{"compound": "AuFe", "space_group": "R-3m", "method": "LDA", "calculated bandgap energy [eV]": 0.00}
{"compound": "Mg3ZnS4", "space_group": "C2/m", "method": "PBEsol", "softest optical mode frequency at q = 0 (negative if unstable) [cm^-1]": 90.78, "ε_∞ (isotropic average)": 6.348, "zero-frequency electronic refractive index (directional average)": 2.519}
{"compound": "WS2", "system": "2D slab", "method": "PBEsol", "IP [eV]": 5.70}
{"compound": "ZrSi4C5", "space_group": "R3m", "method": "r²SCAN", "remark": "doubtful: it includes the strain energy of another functional's geometry", "formation energy from the elements [eV atom⁻¹]": -0.20}
{"compound": "Pb2ZrGeO6", "space_group": "Amm2", "method": "PBE", "mean atomic volume [Å³ per atom]": 14.3}
{"compound": "CaMg2Sb2", "space_group": "P-3m1", "method": "GW (G0W0@LDA)", "calculated bandgap energy [eV]": 1.43}
{"compound": "PdPBr", "space_group": "P212121", "system": "-0.5% biaxial strain in the (100) plane", "method": "PBE", "longest Pd–neighbour distance in the first coordination sphere [Å]": 2.629, "strain along the (100) plane normal [%]": 0.303}
{"compound": "Ca3Ag3P2Sb", "space_group": "P-6", "method": "r2SCAN+D3(BJ)", "formation energy from the elements [eV atom⁻¹]": -0.83}
{"compound": "Ba2TiSnO6", "space_group": "Pmm2", "system": "(010) biaxial strain, ε = -0.5%", "method": "PBE", "conduction-band effective mass [m₀]": 0.35}
{"compound": "Ti3Mo2CrN6", "space_group": "P3m1", "system": "in the Hf3Mo2CrN6 lattice", "method": "r²SCAN", "net spin moment [μB/atom]": 0.18}
{"compound": "ordered Nb0.5Ta0.5Al3", "space_group": "C2/m", "system": "(001) biaxial strain, ε = -1%", "method": "PET-OMat-S (machine-learned potential)", "E(ε) − E(0) [meV per atom]": 2.536, "direction-averaged in-plane stress σ_ip (positive for tension) [GPa]": -2.626}
{"compound": "rhombohedral BaTiO3", "space_group": "R3m", "method": "rigid-ion Morse (force field)", "remark": "doubtful; without LO-TO splitting", "highest Γ-point phonon frequency [cm^-1]": 645, "lab value": "highest zone-centre phonon 522 cm⁻¹ (single crystal, Raman scattering)"}
{"compound": "Ga5AlP4As2", "space_group": "Cm", "method": "PET-OMat-S+D3(BJ) (machine-learned potential)", "mean atomic volume [Å³ per atom]": 21.0}
{"compound": "Hg3STe2", "space_group": "P3m1", "method": "PBEsol", "formation energy from the elements [eV atom⁻¹]": -0.12}
{"compound": "Ga4Sb3Bi", "space_group": "Cm", "system": "Cm configuration, 46% heteroatomic pairs", "method": "PW91", "remark": "doubtful: it includes the strain energy of another functional's geometry", "formation energy from the elements [eV atom⁻¹]": -0.09}
{"compound": "MoSeS", "space_group": "P-3m1", "system": "(0001) biaxial strain, ε = +0.8%", "method": "rev-vdW-DF2", "mean atomic volume [Å³ per atom]": 19.4}
{"compound": "CsAlF4", "space_group": "I-4m2", "method": "PBEsol", "G_H [GPa]": 6.66, "Young's modulus (Voigt–Reuss–Hill average) [GPa]": 17.65, "elastic constant C11 [GPa]": 29.79, "elastic constant C12 [GPa]": 12.08, "elastic constant C13 [GPa]": 11.59, "elastic constant C33 [GPa]": 23.04}
{"compound": "AlB5N6", "space_group": "Cm", "system": "-3.6% biaxial (100) strain at constant perpendicular cell length", "method": "LDA", "avg. NN distance r_NN [Å]": 1.531, "shortest N nearest-neighbour distance [Å]": 1.464, "longest N–neighbour distance in the first coordination sphere [Å]": 1.786}
{"compound": "ordered WSe0.5Te1.5", "system": "2D slab, uniaxial strain of +3% in the sheet plane, transverse to the shortest primitive vector", "method": "r²SCAN", "calculated lowest direct bandgap [eV]": 1.068}
{"compound": "SnCrTe3", "system": "sheet", "method": "PW91", "electron affinity (EA) [eV]": 4.70}
{"compound": "NiHgO4", "space_group": "Amm2", "method": "LDA", "density of states N(E) averaged over approximately E_F ± 0.2 eV [states/eV per atom]": 0.500, "maximum local spin moment [μ_B]": 0.000}
{"compound": "AuCu", "space_group": "P-6m2", "method": "PBE", "density of states N(E) averaged over approximately E_F ± 0.2 eV [states/eV per atom]": 0.309, "mean Fermi speed [10⁵ m/s]": 11.03}
{"compound": "MoSeTe", "system": "2D slab", "method": "Stillinger-Weber (force field)", "remark": "without LO-TO splitting", "highest Γ-point phonon frequency [cm^-1]": 379}
{"compound": "Ga3Al3As5Sb", "space_group": "P3m1", "system": "-1.5% biaxial strain in the (10-10) plane", "method": "SevenNet-l3i5 (machine-learned potential)", "E(ε) − E(0) [meV per atom]": 3.791, "direction-averaged in-plane stress σ_ip (positive for tension) [GPa]": -1.641}
{"compound": "ordered Si0.5Ge0.5", "space_group": "Cm", "method": "PET-OMAD-S (machine-learned potential)", "formation energy from the elements [eV atom⁻¹]": 0.01}
{"compound": "Bi3Sb2Te5", "space_group": "R-3m", "system": "4.5 GPa", "method": "PBE", "remark": "doubtful: it relaxed to a cell whose proportions differ from the given one's by over 8%", "mean atomic volume [Å³ per atom]": 30.7}
{"compound": "FeTeSe", "space_group": "Pmn21", "system": "ε_[010] = -1.5%, uniaxial", "method": "PBE", "calculated bandgap energy [eV]": 0.31}
{"compound": "Mo2SSe2Te", "space_group": "Cm", "method": "r2SCAN+D3(BJ)", "length of lattice vector a [Å]": 26.93, "unit-cell parameter b [Å]": 3.322, "length of lattice vector c [Å]": 5.749, "D_calc [g/cm3]": 6.735, "avg. NN distance r_NN [Å]": 2.520, "lattice angle β of the conventional cell [°]": 102.3}
{"compound": "SrBaZr2O6", "space_group": "P4/mmm", "method": "rigid-ion Morse (force field)", "remark": "doubtful", "relative energy E_rel (reference: Amm2 ordering) [meV per atom]": 0.308}
{"compound": "Zn3Ge3P4F4", "space_group": "Imm2", "system": "1.5 GPa", "method": "PBE", "calculated bandgap energy [eV]": 0.00}
{"compound": "zincblende GaBi", "system": "2 GPa", "method": "rSCAN", "remark": "doubtful: the cell may not be fully relaxed", "mean atomic volume [Å³ per atom]": 31.0}
{"compound": "ordered InP0.5As0.5", "space_group": "P-4m2", "method": "HSE06", "calculated bandgap energy [eV]": 0.70}